According to HISS, BaPdGe3 (I4mm, #107) (-3% [110] uniaxial strain) has a volume of 21.2 Å³/atom.
According to HSE06, Mg3ZnSeTe3 (Cm) has a volume of 30.7 Å³/atom.
At the r2SCAN level, ordered Cs0.5Na0.5InO (Cm, #8) shows a volume of 25.3 Å³/atom.
According to HSE06, BaNiZnAl2 (I4mm) has a volume of 21.6 Å³/atom.
At the HISS level, Ga2NP (R3m) (-3% biaxial strain in the (0001) plane) shows a volume of 14.6 Å³/atom.
According to r2SCANh, Cu2ZnY2Se5 (Cm) (remark: doubtful: it relaxed to a cell whose proportions differ from the given one's by over 8%) has a volume of 25.9 Å³/atom.
At the r2SCAN level, Be2ZnHgS4 (P-42m) (+1% biaxial strain in the (001) plane) shows a volume of 18.4 Å³/atom.
At the HSE06 level, Mg6Al2N (Fm-3m, #225) shows a volume of 18.2 Å³/atom.
According to MS1, LuAu5 (F-43m) has a volume of 18.4 Å³/atom.
At the PBEsol level, MgCdGe2P4 (I-4) shows a volume of 22.0 Å³/atom.
According to PET-OMat-S+D3(BJ) (machine-learned potential), Fe3RuGa12 (Amm2, #38) has a volume of 16.1 Å³/atom.
According to PBEsol, fluorite-type CoSi2 has a volume of 12.5 Å³/atom. In the lab, it shows a volume of 12.87 Å³/atom (diffraction).